PET-MAD-S 1.6 (machine-learned potential) run on wurtzite silicon carbide, +0.5% uniaxial strain along [11-20] finished: atomic volume = 10 A^3/atom [expt.: unstrained SiC (P63mc): volume 10.34 Å³/atom (diffraction)]
vdW-DF2 run on Ga4NP2Sb (P3m1), -2% uniaxial strain along [1-100] finished: density of electronic states g(E) within roughly 0.2 eV on either side of the Fermi level = 0.122 states/eV per atom
MGGAC run on Rb3SbTe3 (R3m), on the lattice of Cs3SbTe3 finished: calculated minimum direct band gap = 1.835 eV
DFT (PBEsol) run on TiTaN2 (P-3m1) finished: atomic volume = 10 A^3/atom
MACE-MPA-0 (machine-learned potential) run on eta-N2Ti3 (R-3m) (remark: without LO-TO splitting) finished: highest optical phonon frequency at Γ = 536 cm^-1
optB88-vdW run on Pd3Pt3Ag2 (C2/m) (remark: doubtful: it includes the strain energy of another functional's geometry) finished: formation energy per atom = 0.0 eV atom⁻¹
LMBJ run on AgBiSTe (R3m) finished: orientationally averaged effective hole mass (harmonic average) = 0.310 mₑ
DFT (r2SCAN) run on N3SrTi2 (Immm) finished: formation energy per atom = -1.7 eV atom⁻¹
DFT (r2SCAN) run on AlB2LaO6 (R-3) (remark: without LO-TO splitting) finished: highest optical phonon frequency at Γ = 1265 cm^-1
DFT (PBEsol) run on Al4PtRh3 (Pmmm), at 6 GPa finished: calculated bandgap = 0.0 eV
DSH run on KS3Tl (Cmc21), +3.38% shear strain between [001] and [010] finished: calculated bandgap = 2.3 eV
DFT (r2SCAN) run on AgLiSc2Te4 (I-4) (remark: doubtful) finished: orientationally averaged effective hole mass (harmonic average) = 2.200 mₑ
SCAN+rVV10 run on RhTa5 (P4/mmm), -1% biaxial strain in the (001) plane finished: density of electronic states g(E) within roughly 0.2 eV on either side of the Fermi level = 0.750 states/eV per atom, strain energy per atom = 3.462 meV per atom, average in-plane stress (tensile positive) = -3.195 GPa
evGW0@r2SCAN run on ordered PbS0.4Se0.6 (I4/mmm) finished: calculated minimum direct band gap = 0.702 eV
rVV10 run on C3IN (P21/m), at 1.5 GPa (remark: without LO-TO splitting) finished: highest optical phonon frequency at Γ = 2236 cm^-1
DFT (PBEsol) run on CoPd3 (Pm-3m) finished: atomic volume = 14 A^3/atom